First-principles data

DFT-PBEsol run on BiRhBr6, neutral Bi vacancy in a sheet, 32-atom cell finished: ionization energy = 6.37 eV
WC run on galena (PbS) (Fm-3m), neutral Cu interstitial, 32-atom cell finished: computed widest gap near the Fermi level = 0.314 eV, computed gap between filled and empty levels = 0.000 eV; vs observed: undoped PbS (Fm-3m): band gap = 0.41 eV (powder, diffuse reflectance)
DFT-PBEsol run on SrRh6SbAs3 (P-6m2), neutral V_Rh defect (4-fold site), 33 atoms/cell finished: density of states within about 0.4 eV of the Fermi level = 0.501 states/eV per atom
TM run on Co-Ag-Cu compound Co3Ag4Cu5 (P3m1) finished: density of states within about 0.4 eV of the Fermi level = 0.530 states/eV per atom, spin polarisation near the Fermi level = -43.23 %, largest spin moment on one atom = 1.811 μB
optB88-vdW run on tantalum molybdenum aluminum nitride Ta2MoAlN2 (P21/m), neutral Al_Ta defect (site 2 of 2), 24 atoms/cell finished: density of states within about 0.4 eV of the Fermi level = 0.262 states/eV per atom
DFT-HSE06 run on Ta-Co-Ag compound TaCo4Ag (F-43m), neutral V_Co defect, 24 atoms/cell finished: density of states within about 0.4 eV of the Fermi level = 0.373 states/eV per atom, spin polarisation near the Fermi level = -20.63 %, net spin moment of the cell = 23.63 μB, largest spin moment on one atom = 2.019 μB
DFT-PBEsol run on (101) NaAlPo2 surface (I4/mcm), film 5.3 angstroms in thickness finished: ionization energy = 4.65 eV
PET-OMat-S (machine-learned potential) run on vanadium zirconium chromium nitride V2ZrCrN4 (Pmmm) finished: shear modulus (Hill average) = 98.47 GPa, Young's modulus (Hill average) = 257.9 GPa, highest zone-centre vibration of the computed cell = 604.4 cm⁻¹, Poisson's ratio (Hill average) = 0.309, longitudinal speed of sound in a polycrystal = 7.466 km/s, transverse speed of sound in a polycrystal = 3.922 km/s
SevenNet-0 (machine-learned potential) run on Ba2SrCaTi4O12 (I4mm) finished: highest zone-centre vibration of the computed cell = 804.1 cm⁻¹
DFT-r2SCAN run on niobium vanadium copper germanide NbVCu2Ge4 (P4mm), neutral H_i defect, 32 atoms/cell finished: density of states within about 0.4 eV of the Fermi level = 0.277 states/eV per atom
DFT-r2SCAN run on Pt-Cu-Al compound Pt3CuAl2 (P4/mmm), Zn_Cu defect, 1/4 substitution finished: density of states within about 0.4 eV of the Fermi level = 0.296 states/eV per atom
r²SCAN+rVV10 run on lithium zirconium cobalt germanide LiZrCoGe (F-43m), neutral Co_Li defect, 32-atom supercell, referenced to the pure elements finished: formation energy = 0.75 eV